Computed values

formula; symmetry; system; functional; remark; result; lab value
WRuB4; P-6m2; -; r2SCAN; -; "crystallographic density Dx 9.89 g/cm³; decomposition energy ΔEd (compound minus competing phases) 44 meV atom⁻¹; cohesive energy per atom 6.82 eV per atom; N(EF) 0.33 per eV per atom"; -
OsSbS; Pbca; -; r²SCAN+rVV10; -; "crystallographic density Dx 10.45 g/cm³; cohesive energy per atom 5.16 eV per atom"; OsSbS (arsenopyrite type, P21/c): density = 10.35 g/cm³ (298 K, X-ray density)
Sm3AlO6; R-3; -; r²SCAN+rVV10; -; "crystallographic density Dx 6.88 g/cm³; decomposition energy ΔEd (compound minus competing phases) 109 meV atom⁻¹"; -
Sr5Nb14O28; P-6; -; r2SCAN; -; "modulus of elasticity in shear 52 GPa; Young's modulus (Y) 134 GPa"; -
AgBe2AlTe4; Pmn2_1; -; derived from a search for surface states (r²SCAN+rVV10); -; surface band gap as a percentage of the bulk gap at the semi-local level 100 %; -
ordered Sr0.5Ca1.5PI; R-3m; -; r2SCAN; -; volume 31.2 A^3/atom; -
HgO; Pnma; -; HSE06; -; volume 18.0 A^3/atom; volume = 16.07 Å³/atom (diffraction)
ErRu3Si2; Imma; compare: mixture; LDA; 4f moments left out; highest LDA on-site magnetic moment 0.00 Bohr magnetons; -
HgZn2Be2S5; P2/c; -; r²SCAN+rVV10; -; E_f -0.87 eV per atom; -
ZnTi3N4; R3m; -; r2SCAN; -; net spin moment 0.00 μB per atom; -
La3Ge2; R-3; -; r2SCAN; -; "modulus of elasticity in shear 26.4 GPa; Young's modulus (Y) 67.7 GPa"; -
MgVOsIr; F-43m; compare: mixture; LDA against the same mixture relaxed again; -; E(compound) − E(competing-phase mixture) in DFT-LDA 49 meV atom⁻¹; -
ordered Mg0.8Cd0.2Te; I4/m; -; HSE06+D3; -; E_f -0.88 eV per atom; -
Fe6Sb3As; P63/m; -; r2SCAN; -; "modulus of elasticity in shear 17 GPa; Young's modulus (Y) 47 GPa"; -
Bi3Ge5BPoO18; P1; -; r²SCANh; -; net spin moment 0.00 μB per atom; -
AgInZrS4; P4_122; -; r²SCAN+rVV10; -; "crystallographic density Dx 4.68 g/cm³; decomposition energy ΔEd (compound minus competing phases) 7 meV atom⁻¹; cohesive energy per atom 4.51 eV per atom"; -
NiPdSi2; P2_1/m; -; r2SCAN; -; net spin moment 0.00 μB per atom; -
BiHf8Zr7O32; Cm; -; r2SCAN; -; E_f -3.56 eV per atom; -
Sn4SbTe2; R-3m; (0001) surface; r2SCAN; -; WF 5.10 eV; -
Sn(SO4)2; P2_1/c; -; HSE06; -; "calculated direct band gap 4.42 eV; crystallographic density Dx 3.51 g/cm³; decomposition energy ΔEd (compound minus competing phases) -77 meV atom⁻¹"; -
In4SnSe2S6; Pmma; -; r²SCAN+rVV10; -; incompressibility 49 GPa; -
CsCa3SiAs; P4/nmm; -; r2SCAN; -; volume 33.8 A^3/atom; -
ordered Mg0.5Zn0.5SiP2; I-4; -; r²SCAN+rVV10; -; "crystallographic density Dx 2.84 g/cm³; decomposition energy ΔEd (compound minus competing phases) 17 meV atom⁻¹; cohesive energy per atom 3.86 eV per atom"; -
AgPS3; P42/mnm; -; r²SCAN+rVV10; -; "modulus of elasticity in shear 3 GPa; Young's modulus (Y) 10 GPa"; -